{"compound": "InGaO3", "space_group": "R3c", "method": "PBEsol", "lattice constant a [Å]": 5.267, "lattice constant c [Å]": 13.81, "density [g/cm³]": 6.982, "mean distance to the nearest neighbour [Å]": 1.980, "mean distance from In to its 6 nearest neighbours [Å]": 2.184}
{"compound": "rock-salt hafnium nitride", "space_group": "Fm3̄m", "observed": "a = 4.524 Å (B1 (NaCl)), density = 13.8 g/cm³ (cubic, 298 K)", "method": "PBE", "lattice constant a [Å]": 4.548, "density [g/cm³]": 13.59, "mean distance to the nearest neighbour [Å]": 2.274, "mean distance from Hf to its 6 nearest neighbours [Å]": 2.274}
{"compound": "cubic Laves phase ZrFe₂", "observed": "a = 7.073 Å (C15, 298 K), density = 7.614 g/cm³ (C15 Laves, polycrystal, X-ray density)", "method": "PBEsol", "lattice constant a [Å]": 6.918, "density [g/cm³]": 8.141, "mean distance to the nearest neighbour [Å]": 2.587, "mean distance from Zr to its 16 nearest neighbours [Å]": 2.900}
{"compound": "HfTiCO", "space_group": "R3m", "method": "r2SCAN", "lattice constant a [Å]": 3.151, "lattice constant c [Å]": 15.57, "density [g/cm³]": 9.470, "mean distance to the nearest neighbour [Å]": 2.188, "mean distance from Ti to its 6 nearest neighbours [Å]": 2.220}
{"compound": "PtSeTe", "system": "sheet, bilayer, one layer rotated by 180°, Te directly above Se", "method": "PBE+D3(BJ)", "lattice constant a [Å]": 3.846, "mean distance to the nearest neighbour [Å]": 2.596, "height between the outermost atoms [Å]": 9.162, "spacing of the two layers' centres [Å]": 6.431}
{"compound": "Ba₂ZrSnO₆", "space_group": "P4/mmm", "method": "PBE", "lattice constant a [Å]": 5.939, "lattice constant c [Å]": 4.231, "density [g/cm³]": 6.460, "mean distance to the nearest neighbour [Å]": 2.275, "mean distance from Ba to its 12 nearest neighbours [Å]": 2.977}
{"compound": "VS₂ (vanadium disulfide)", "system": "sheet, bilayer, one layer rotated by 180°, S directly above V", "method": "PBE+D3(BJ)", "lattice constant a [Å]": 3.136, "mean distance to the nearest neighbour [Å]": 2.343, "height between the outermost atoms [Å]": 8.841, "spacing of the two layers' centres [Å]": 5.856}
{"compound": "MoSeTe", "system": "sheet, 2L, parallel, top-layer Te over bottom-layer Mo", "method": "PBE+D3(BJ)", "lattice constant a [Å]": 3.387, "mean distance to the nearest neighbour [Å]": 2.596, "height between the outermost atoms [Å]": 10.12, "spacing of the two layers' centres [Å]": 6.627}
{"compound": "Cu₂NiSn", "space_group": "Cmcm", "method": "PBE", "lattice constant a [Å]": 5.412, "lattice constant b [Å]": 9.611, "lattice constant c [Å]": 4.307, "density [g/cm³]": 9.028, "mean distance to the nearest neighbour [Å]": 2.590, "mean distance from Ni to its 12 nearest neighbours [Å]": 2.697}
{"compound": "Li₂TeO₃ (lithium tellurite)", "space_group": "Cc", "method": "LDA", "lattice constant a [Å]": 5.414, "lattice constant b [Å]": 9.251, "lattice constant c [Å]": 6.119, "density [g/cm³]": 4.471, "mean distance to the nearest neighbour [Å]": 1.910, "β of the conventional cell [°]": 113.3}
{"compound": "BiSbSeTe₂", "system": "sheet", "method": "r2SCAN+D3(BJ)", "lattice constant a [Å]": 4.235, "mean distance to the nearest neighbour [Å]": 3.009, "height between the outermost atoms [Å]": 7.153}
{"compound": "PtSe₂ (platinum diselenide)", "system": "sheet, two monolayers stacked with a 180° twist, selenium above deeper-lying selenium", "method": "PBE+D3(BJ)", "lattice constant a [Å]": 3.718, "mean distance to the nearest neighbour [Å]": 2.517, "height between the outermost atoms [Å]": 7.930, "spacing of the two layers' centres [Å]": 5.294}
{"compound": "MnFe₃Pt₂Ni₂", "space_group": "Amm2", "method": "PBEsol", "lattice constant a [Å]": 3.717, "lattice constant b [Å]": 7.327, "lattice constant c [Å]": 7.266, "density [g/cm³]": 12.25, "mean distance to the nearest neighbour [Å]": 2.538, "mean distance from Ni to its 12 nearest neighbours [Å]": 2.585}
{"compound": "ZrSeTe", "system": "sheet, 2L, θ = 180°, Te-over-hollow registry", "method": "PBE+D3(BJ)", "lattice constant a [Å]": 3.749, "mean distance to the nearest neighbour [Å]": 2.761, "height between the outermost atoms [Å]": 10.03, "spacing of the two layers' centres [Å]": 6.482}
{"compound": "GeSb2Te4", "system": "sheet, two layers, parallel, Te over Te", "method": "rev-vdW-DF2", "lattice constant a [Å]": 4.238, "mean distance to the nearest neighbour [Å]": 2.982, "height between the outermost atoms [Å]": 26.17, "spacing of the two layers' centres [Å]": 15.03}
{"compound": "millerite (nickel(II) sulfide)", "observed": "a = 9.616, c = 3.152 Å (millerite), density = 5.5 g/cm³ (millerite, specific gravity)", "method": "r2SCAN", "lattice constant a [Å]": 9.505, "lattice constant c [Å]": 3.124, "density [g/cm³]": 5.549, "mean distance to the nearest neighbour [Å]": 2.246, "mean distance from S to its 5 nearest neighbours [Å]": 2.285}
{"compound": "Ag", "space_group": "Fm-3m", "observed": "a = 4.09 Å (fcc), density = 10490 kg/m³, or 10.49 g/cm³ (>99% pure)", "method": "PBE", "lattice constant a [Å]": 4.146, "density [g/cm³]": 10.05, "mean distance to the nearest neighbour [Å]": 2.932, "mean distance from Ag to its 12 nearest neighbours [Å]": 2.932}
{"compound": "SnSSe", "system": "sheet, 2L, parallel, top-layer Se over bottom-layer S", "method": "r2SCAN+D3(BJ)", "lattice constant a [Å]": 3.735, "mean distance to the nearest neighbour [Å]": 2.626, "height between the outermost atoms [Å]": 9.876, "spacing of the two layers' centres [Å]": 6.832}
{"compound": "TaS2", "system": "sheet, two layers, turned 180°, S over Ta", "method": "PBE+D3(BJ)", "lattice constant a [Å]": 3.306, "mean distance to the nearest neighbour [Å]": 2.469, "height between the outermost atoms [Å]": 9.168, "spacing of the two layers' centres [Å]": 6.029}
{"compound": "ordered Ga₀.₅Al₀.₅As₀.₅Sb₀.₅", "space_group": "R3m", "method": "PBEsol", "lattice constant a [Å]": 4.168, "lattice constant c [Å]": 20.46, "density [g/cm³]": 4.747, "mean distance to the nearest neighbour [Å]": 2.506, "mean distance from Al to its 4 nearest neighbours [Å]": 2.553}
{"compound": "ordered Ba₀.₅Sr₀.₅ZrO₃", "space_group": "P4/mmm", "method": "PBE", "lattice constant a [Å]": 5.949, "lattice constant c [Å]": 4.204, "density [g/cm³]": 5.619, "mean distance to the nearest neighbour [Å]": 2.275, "mean distance from Zr to its 6 nearest neighbours [Å]": 2.103}
{"compound": "WSeTe", "system": "sheet, 2L, parallel, top-layer Se over bottom-layer W", "method": "PBE+D3(BJ)", "lattice constant a [Å]": 3.388, "mean distance to the nearest neighbour [Å]": 2.603, "height between the outermost atoms [Å]": 10.13, "spacing of the two layers' centres [Å]": 6.621}
{"compound": "ordered PtGe₀.₅Si₀.₅", "space_group": "Pmn2₁", "method": "PBEsol", "lattice constant a [Å]": 3.626, "lattice constant b [Å]": 5.710, "lattice constant c [Å]": 6.001, "density [g/cm³]": 13.12, "mean distance to the nearest neighbour [Å]": 2.458, "mean distance from Pt to its 10 nearest neighbours [Å]": 2.703}
{"compound": "ZrS₂ (zirconium disulfide)", "space_group": "P3̄m1", "observed": "a = 3.661, c = 5.815 Å, density = 3.78 g/cm³", "method": "PBE+D3(BJ)", "lattice constant a [Å]": 3.634, "lattice constant c [Å]": 5.717, "density [g/cm³]": 3.946, "mean distance to the nearest neighbour [Å]": 2.557, "mean distance from Zr to its 6 nearest neighbours [Å]": 2.557}
{"compound": "Sr₂NbTiO₆", "space_group": "P4/mmm", "method": "PBEsol", "lattice constant a [Å]": 3.963, "lattice constant c [Å]": 7.916, "density [g/cm³]": 5.502, "mean distance to the nearest neighbour [Å]": 2.124, "mean distance from Sr to its 12 nearest neighbours [Å]": 2.803}
{"compound": "In₂Te₃ (indium(III) telluride)", "system": "sheet, bilayer, parallel stacking, Te over Te", "method": "PBE+D3(BJ)", "lattice constant a [Å]": 4.211, "mean distance to the nearest neighbour [Å]": 2.932, "height between the outermost atoms [Å]": 17.82, "spacing of the two layers' centres [Å]": 10.77}
{"compound": "B₂CTe", "system": "sheet, bilayer, one layer rotated by 180°, B directly above Te", "method": "rev-vdW-DF2", "lattice constant a [Å]": 3.069, "mean distance to the nearest neighbour [Å]": 1.800, "height between the outermost atoms [Å]": 9.341, "spacing of the two layers' centres [Å]": 6.224}
{"compound": "ZrSSe", "system": "sheet, 2L, parallel, top-layer S over bottom-layer Zr", "method": "PBE+D3(BJ)", "lattice constant a [Å]": 3.691, "mean distance to the nearest neighbour [Å]": 2.598, "height between the outermost atoms [Å]": 9.113, "spacing of the two layers' centres [Å]": 6.064}
{"compound": "NbSe₂ (niobium diselenide)", "system": "sheet, 2L, θ = 180°, Se-over-hollow registry", "method": "PBE+D3(BJ)", "lattice constant a [Å]": 3.421, "mean distance to the nearest neighbour [Å]": 2.592, "height between the outermost atoms [Å]": 9.501, "spacing of the two layers' centres [Å]": 6.125}
{"compound": "K2Pb2PSb", "space_group": "P3m1", "method": "PBE", "lattice constant a [Å]": 4.436, "lattice constant c [Å]": 12.72, "density [g/cm³]": 4.944, "mean distance to the nearest neighbour [Å]": 3.063, "mean distance from Pb to its 3 nearest neighbours [Å]": 2.910}
{"compound": "CsCdBr₃ (cesium cadmium bromide)", "space_group": "P6₃/mmc", "observed": "a = 7.681, c = 6.726 Å, density = 4.77 g/cm³ (hexagonal)", "method": "PBEsol", "lattice constant a [Å]": 7.621, "lattice constant c [Å]": 6.697, "density [g/cm³]": 4.782, "mean distance to the nearest neighbour [Å]": 2.973, "mean distance from Cd to its 6 nearest neighbours [Å]": 2.764}
{"compound": "WS₂ (tungsten disulfide)", "system": "sheet, bilayer, one layer rotated by 180°, S directly above W", "method": "rev-vdW-DF2", "lattice constant a [Å]": 3.170, "mean distance to the nearest neighbour [Å]": 2.417, "height between the outermost atoms [Å]": 9.387, "spacing of the two layers' centres [Å]": 6.231}